Simulation summary

With r2SCAN+rVV10, we obtain for B$_{2}$NP in No. 187 a volume of 12 Å³/atom.

Calculations on AlP in No. 187 (at 2 GPa) with GFN1-xTB (tight binding) yield a volume of 18 Å³/atom.

With GGA-PBEsol, we obtain for beta-NiAl a c$_{44}$ of 127.9 GPa, a ν$_{H}$ of 0.305, a longitudinal wave speed c$_{L}$ in a polycrystal of 6.783 km s⁻¹, a transverse sound velocity v$_{t}$ of the polycrystalline aggregate of 3.592 km s⁻¹ and a Debye characteristic temperature from elastic data of 525.3 K. Experiment gives it a C44 of 116.8 GPa (single crystal) and a Poisson's ratio of 0.307.

Calculations on Zr2S2SeTe in P3m1 with PBE+D3(BJ) yield a crystallographic density D$_{x}$ of 5.226 g/cm3, an avg. NN distance r$_{NN}$ of 2.653 Å, an a-axis length of 3.700 Å and a ⟨d⟩ from the Zr site to its 6 NNs of 2.674 Å.

Calculations on wurtzite AlSb in P63mc (-1% biaxial strain in the (11-20) plane) with GGA-PBEsol (remark: without LO-TO splitting) yield a highest Γ-point phonon frequency of 325 cm-1. Experiment gives unstrained AlSb (F-43m) a highest zone-centre phonon of 319 cm⁻¹ (infrared reststrahlen reflectivity).

With PET-OMAD-S (machine-learned potential), we obtain for ordered AlAs$_{0.5}$Sb$_{0.5}$ in No. 160 a B$_{0}$ of 57 GPa.

Calculations on CuAsF$_{4}$ in No. 166 (on the lattice of CuSbF4) with HSE03 yield a calculated E$_{gap}$ of 1.8 eV.

Calculations on MoReS3Se in P3m1 (-3% uniaxial strain along [1-100]) with PBE+D3(BJ) yield a volume of 17 Å³/atom.

With vdW-DF-C09, we obtain for C15 ScFe$_{2}$ a net spin moment of 0.8 Bohr magnetons per atom. When ScFe2 (P63/mmc) is measured, the net moment is 0.773 μB/atom (at 4 K, from magnetisation isotherms, on a powder).

Calculations on In$_{6}$TeSe$_{2}$S$_{3}$ in No. 8 (-1.2% uniaxial strain along [100]) with PBE+D3(BJ) yield an a-axis length of 6.861 Å, a b-axis lattice constant of 12.07 Å, a cell parameter along the c axis of 8.621 Å, a crystallographic density D$_{x}$ of 5.169 g/cm3, an avg. NN distance r$_{NN}$ of 2.611 Å and a shortest S–neighbor distance in the first coordination shell of 2.558 Å.

With GGA-PBEsol, we obtain for ordered Ga$_{0.5}$Al$_{0.5}$N in No. 156 (-2% biaxial strain in the (0001) plane) an electron band mass of 0.25 mₑ.

Calculations on Pr$_{2}$O$_{3}$ in No. 164 (-1.5% uniaxial strain along [1-100]) with GGA-PBEsol yield a volume of 14 Å³/atom. In experiments on unstrained Pr2O3 (P321), the volume is 15.40 Å³/atom (diffraction).